Calculated properties

In3AuP2Te2 (space group P-4m2) by N12 => elastic tensor component C44 30.13 GPa, polycrystalline Poisson's ratio ν (Hill average) 0.324, longitudinal sound velocity vl (polycrystalline) 3.747 km s⁻¹, polycrystalline transverse sound velocity 1.911 km s⁻¹, elastic-constant Debye temperature TD 208.1 K
HgCdSe2 (space group P-4m2) by TM => atomic volume 28.9 Å³ per atom
Ti8AsP3Sb4 (space group I4/mmm) by SCAN+rVV10 => density of electronic states g(E) within roughly 0.4 eV on either side of the Fermi level 0.620 states/eV per atom
C3H7PO2 (space group P-1), at 3 GPa by AK13 => average electron effective mass 4.21 m_0
tungsten(V) oxytribromide (WOBr3) (space group C2/m) by r²SCAN+rVV10 => formation enthalpy -1.21 eV/atom [experiment: WOBr3 (phase not stated): formation enthalpy -527 kJ/mol (single crystal)]
CuGaO2 (space group Pna21), -2.4% uniaxial strain along [001], other dimensions held by CAM-B3LYP => calculated direct band gap 4.471 eV, median of the optical transition energies 11.83 eV [experiment: unstrained CuGaO2 (Pna21): band gap 1.47 eV (powder, diffuse reflectance absorption edge)]
MgPb4Se2Te3 (space group I4mm) by HISS => calculated direct band gap 1.018 eV
Ag2Au8NbTa (space group P4/mmm), +0.75% uniaxial strain along [001] by PBEsol => atomic volume 16.9 Å³ per atom